{"formula": "orthorhombic barium diiodide", "case": "+4.5% (001) biaxial strain", "xc": "GGA-PBE", "lattice constant a [Å]": 9.395, "lattice constant b [Å]": 5.688, "lattice constant c [Å]": 10.50, "density [g/cm³]": 4.630, "mean distance to the nearest neighbour [Å]": 3.511, "shortest distance from I to its first shell of neighbours [Å]": 3.502, "measured": "BaI2 (Pnma): a = 8.922, b = 5.304, c = 10.695 Å (quoted from Brackett et al., on the paper's own axes); unstrained BaI2 (Pnma): density 5.15 g/cm³ (printed as specific gravity)"}
{"formula": "SrPbZr2O6", "sg": "Pmm2", "xc": "GGA-PBE", "remark": "doubtful", "hole mass (harmonic mean over directions) [m_e]": 1.924}
{"formula": "SnGeS2Se2", "sg": "Pm, no. 6", "case": "uniaxially strained by +2.4% along [001]", "xc": "PET-OMAD-S+D3(BJ) (machine-learned potential)", "remark": "without LO-TO splitting", "highest zone-center phonon frequency [cm-1]": 320}
{"formula": "Mg2FeCuSb2", "sg": "Pnma", "xc": "GGA-PBE", "volume [Å³/atom]": 20}
{"formula": "W2MoSi6", "sg": "C222", "case": "+1% biaxial strain in the (001) plane", "xc": "CHGNet 0.3.0 (machine-learned potential)", "lowest optical phonon at the zone centre (negative if imaginary) [cm⁻¹]": 22.30}
{"formula": "GaAlBAs3", "sg": "P3m1", "case": "+1.6% biaxial strain in the (0001) plane", "xc": "GGA-PBE", "volume [Å³/atom]": 21}
{"formula": "WMoRu2Co4", "sg": "Amm2, no. 38", "xc": "BLYP", "calculated band gap [eV]": 0.0}
{"formula": "Li2Ag3", "sg": "I4/mmm, no. 139", "case": "+1.6% (001) biaxial strain", "xc": "GGA-PBEsol", "calculated band gap [eV]": 0.0}
{"formula": "Ru5Pt", "sg": "P-6m2, no. 187", "xc": "MACE-MPA-0 (machine-learned potential)", "lowest optical phonon at the zone centre (negative if imaginary) [cm⁻¹]": 68.74}
{"formula": "CaBaZr2O6", "sg": "Amm2, no. 38", "xc": "GGA-PBE", "remark": "doubtful", "hole mass (harmonic mean over directions) [m_e]": 2.215}
{"formula": "LiPd4CuAl2", "sg": "R-3m, no. 166", "xc": "GGA-PBE", "density of states within about 0.2 eV of the Fermi level [states/eV per atom]": 0.410}
{"formula": "L10 AuAg", "sg": "P4/mmm, no. 123", "case": "uniaxially strained by +3% along [100]", "xc": "PBE+D3(BJ)", "volume [Å³/atom]": 17}
{"formula": "AgCuCl2", "sg": "R3m, no. 160", "xc": "r2SCANh", "calculated smallest direct gap [eV]": 1.489}
{"formula": "Li3Ga2FeS6", "case": "freestanding sheet", "xc": "GGA-PBE", "remark": "not the ground state; doubtful: it includes the strain energy of another functional's geometry", "formation energy [eV/atom]": -0.7}
{"formula": "HfNb2CN2", "sg": "P3m1, no. 156", "case": "+4.5% [1-100]/[0001] shear strain", "xc": "r²SCAN", "mean distance to the nearest neighbour [Å]": 2.179, "shortest distance from C to its first shell of neighbours [Å]": 2.195, "longest distance from C to its first shell of neighbours [Å]": 2.268}
{"formula": "defect chalcopyrite zinc aluminum selenide", "case": "uniaxial strain ∥ [001]: -3%, transverse dimensions constant", "xc": "PET-OMat-S (machine-learned potential)", "lowest optical phonon at the zone centre (negative if imaginary) [cm⁻¹]": 79.97}
{"formula": "Ta10Ge3Si3", "sg": "Fmm2", "case": "+0.8% uniaxial strain along [100]", "xc": "GGA-PBE", "density of states within about 0.4 eV of the Fermi level [states/eV per atom]": 0.376, "energy relative to the unstrained cell [meV/atom]": 0.771, "uniaxial stress, positive in tension [GPa]": 2.172}
{"formula": "Zn3S2Se", "sg": "P2/m, no. 10", "xc": "GGA-PBEsol", "volume [Å³/atom]": 17}
{"formula": "In3AlP4", "sg": "Pm, no. 6", "xc": "r²SCAN", "volume [Å³/atom]": 24}
{"formula": "Ga2Al3As5", "sg": "I-4m2, no. 119", "case": "P = 6 GPa", "xc": "CHGNet 0.3.0 (machine-learned potential)", "volume [Å³/atom]": 22}
{"formula": "La2NiZnO6", "sg": "R-3", "case": "+3% uniaxial strain along [0001], other dimensions held", "xc": "GGA-PBEsol", "calculated band gap [eV]": 0.9}
{"formula": "AlAs (aluminium arsenide)", "sg": "Fm-3m, no. 225", "case": "at the lattice parameters of AlP", "xc": "HSE06", "calculated band gap [eV]": 0.0, "measured": "unstrained AlAs (F-43m): band gap 2.2 eV (298 K)"}
{"formula": "Ag2Ga2Se3Te", "sg": "P3m1, no. 156", "xc": "PBE+D3(BJ)", "formation energy [eV/atom]": -0.1}
{"formula": "In2O (diindium monoxide)", "sg": "Pn-3m, no. 224", "xc": "GGA-PBEsol", "density of states within about 0.2 eV of the Fermi level [states/eV per atom]": 0.509}
{"formula": "Rb2WCl6", "sg": "Fm-3m, no. 225", "xc": "RPBE", "density of states within about 0.2 eV of the Fermi level [states/eV per atom]": 1.520}
{"formula": "SnS2", "sg": "Fd-3m", "xc": "GGA-PBEsol", "elastic constant C44 [GPa]": 34.67, "Poisson's ratio (Hill average)": 0.230, "longitudinal speed of sound in a polycrystal [km/s]": 4.205, "transverse speed of sound in a polycrystal [km/s]": 2.490, "elastic Debye temperature [K]": 288.2}
{"formula": "Ba3HfZr2O9", "sg": "P4/mmm", "xc": "MACE-MPA-0 (machine-learned potential)", "bulk modulus [GPa]": 153}
{"formula": "Hf2ZrO6", "sg": "Immm, no. 71", "case": "P = 3 GPa", "xc": "r²SCAN", "lattice constant a [Å]": 3.560, "lattice constant b [Å]": 5.035, "lattice constant c [Å]": 10.68, "density [g/cm³]": 9.441, "mean distance to the nearest neighbour [Å]": 2.173, "shortest distance from O to its first shell of neighbours [Å]": 2.170}
{"formula": "BaTiO3", "sg": "Amm2", "case": "+1.5% uniaxial strain along [010]", "xc": "GW (G0W0@PBE)", "calculated band gap [eV]": 3.9, "measured": "unstrained BaTiO3 (P4mm): band gap 3.25 eV"}
{"formula": "InTe", "sg": "R3m", "xc": "LDA", "volume [Å³/atom]": 33, "measured": "InTe (Fm-3m): volume 29.22 Å³/atom (diffraction)"}
{"formula": "MnFePtNi", "sg": "P4mm, no. 99", "xc": "LDA", "formation energy [eV/atom]": -0.1}
{"formula": "Sc3GaN4", "sg": "Cmmm, no. 65", "xc": "GW (G0W0@PBE)", "calculated band gap [eV]": 1.4}